Computed values

With optB88-vdW, we obtain for CoAuAg2 (Pmm2) a formation energy from the elements of 0.28 eV per atom.
With PBE, we obtain for ordered Cd0.625Zn0.375S (Cm, monoclinic) a mean S-site bond distance (CN = 4) of 2.492 Å.
With r²SCAN, we obtain for AlF3 (Pm-3m, cubic) (-1% (001) biaxial strain) (remark: doubtful) a hole effective mass mh* harmonically averaged over directions of 2.218 m_e.
With PBEsol, we obtain for Sr3TeO6 (R-3, rhombohedral) a theoretical direct gap Eg,dir of 3.674 eV.
Calculations on L10 AuPd (P4/mmm, tetragonal) with PBE yield a bulk modulus of 155 GPa.
Calculations on Pb2TiSnO6 (P4mm) with r²SCAN yield a hole effective mass mh* harmonically averaged over directions of 0.702 m_e.
With PBE, we obtain for HfSi5C4Ge2 (Pmm2, orthorhombic) a longest Ge bond length in the first coordination shell of 2.406 Å.
Calculations on Ni3IrGe2Si2 (I4mm, tetragonal) with optB88-vdW yield a N(E) within ~0.2 eV of EF of 0.236 states/eV per atom.
When Mg (P63/mmc) is measured, the volume is 23.79 Å³/atom (diffraction). Calculations on Mg (Im-3m) with EAM (force field) yield a V/N of 23.2 Å^3/atom.
With PET-OMat-S (machine-learned potential), we obtain for Nb5P6 (P63/mcm) a stiffness matrix element C44 of 76.84 GPa, a ν_VRH of 0.297, a polycrystalline P-wave velocity of 5.750 km s⁻¹, an aggregate shear-wave velocity VS of 3.091 km s⁻¹ and a θD^el of 398.0 K.
Experimentally, AgTaO3 (R3c) has a volume of 12.10 Å³/atom (diffraction). With LDA, we obtain for AgTaO3 (R-3c, rhombohedral) a V/N of 11.6 Å^3/atom.
Calculations on PbGeO2 (P4/nmm, tetragonal) with LDA yield a V/N of 16.1 Å^3/atom.
With PBE, we obtain for TaNbO4 (Cmmm) (at 9 GPa) a N(E) within ~0.2 eV of EF of 0.483 states/eV per atom.
With PBEsol, we obtain for vacancy-ordered double perovskite Cs2SnCl6 a CBM effective mass of 0.54 m_e.
With PBE, we obtain for NbW2MoSe8 (Pmm2, orthorhombic) (remark: doubtful: it includes the strain energy of another functional's geometry) a formation energy from the elements of -0.64 eV per atom.
With PBEsol, we obtain for GaIn2As3 (Cmcm, orthorhombic) a formation energy from the elements of 0.02 eV per atom.